Computed values

monoclinic Sc2O3 (at 1.5 GPa) was studied in HSE06, where its a equals 13.19 Å, its unit cell dimension b equals 3.182 Å, its lattice parameter c equals 7.965 Å, its D_calc equals 4.183 g/cm³, its avg. NN distance r_NN equals 2.064 Å and its d_min(Sc–first shell) equals 2.028 Å. As measured, Sc2O3 (monoclinic, C2/m) at ambient pressure has a density of 4.163 g/cm³.

Within HSE06, Hf2Zn3Al3 (Pmmm) (remark: doubtful: it includes the strain energy of another functional's geometry) is found to have an enthalpy of formation of -0.39 eV per atom. Measurements on Hf2Zn3Al3 (alloy, Pm-3m) find a formation enthalpy of -360.8 kJ/mol (300 K, direct drop calorimetry).

Within HSE06, Pb2Cd2S3Se (Pmm2) is found to have a V/N of 31.3 Å3/atom.

CsRb3Gd4Te8 (R-3m) was studied in HSE12, where its V/N equals 38.8 Å3/atom.

TaMoC2 (P-6m2) (+6.75% shear strain between [0001] and [11-20]) was studied in PBEsol, where its density of electronic states g(E) within roughly 0.2 eV on either side of the Fermi level equals 0.494 states/eV per atom, its average Fermi velocity equals 3.813 10⁵ m/s, its ΔE vs. the undeformed cell equals 26.09 meV atom⁻¹ and its shear component of the stress tensor equals 11.11 GPa.

CdMnSn (P4/nmm) was studied in HSEsol (remark: not the ground state), where its net magnetic moment μ equals 0.00 Bohr magnetons per atom.

Within SevenNet-l3i5 (machine-learned potential), Ca2CrO4 (I4/mmm) (+3% shear strain between [110] and [001]) is found to have a ΔE vs. the undeformed cell of 2.074 meV atom⁻¹ and a shear component of the stress tensor of 1.827 GPa.

PbHfN2 (P4/nmm) (on the lattice of BaHfN2) was studied in MS2, where its electron band mass equals 0.26 m_e.

CdGeAs2 (Amm2) was studied in PET-OMAD-S (machine-learned potential), where its bulk modulus K equals 54 GPa. Experiment gives CdGeAs2 (I-42d) a bulk modulus of 70 GPa.

Fe2PtNi9 (Cmmm) (+3% uniaxial strain along [001], other dimensions held) was studied in PBEsol (remark: doubtful), where its ΔE vs. the undeformed cell equals 8.662 meV atom⁻¹.

Within PBEsol, zircon ScVO4 is found to have a strong-absorption onset (α = 10 μm⁻¹) of 3.503 eV, a reflectivity R(λ = 589 nm) of 19.47 %, a refractive index at a wavelength of 589 nm of 2.580, an optical constant k at λ = 589 nm of 0.000, a refractive index at a wavelength of 193 nm of 2.668 and an optical constant k at λ = 193 nm of 1.752.

Pb3SnCd2Te6 (P3m1) was studied in HSE06, where its a equals 4.492 Å, its lattice parameter c equals 21.86 Å, its D_calc equals 7.524 g/cm³ and its avg. NN distance r_NN equals 3.134 Å.

Within rMS-RPBEl, Na3Mn2SbO6 (C2/m) (remark: doubtful: it includes the strain energy of another functional's geometry) is found to have an enthalpy of formation of -1.54 eV per atom.

Within HSE06, HgIn4Sb4Se (R3m) (on the lattice of HgIn4Sb4S) is found to have a calculated bandgap of 0.24 eV.

SrPbMo2O8 (I-4) (+1.6% uniaxial strain along [001]) was studied in HSE06, where its V/N equals 15.1 Å3/atom.

Within MACE-MPA-0 (machine-learned potential), In3Ga2As3Sb2 (Imm2) (+1.5% uniaxial strain along [010]) is found to have a ΔE vs. the undeformed cell of 1.220 meV atom⁻¹ and a stress along the uniaxial loading direction (positive for tension) of 0.875 GPa.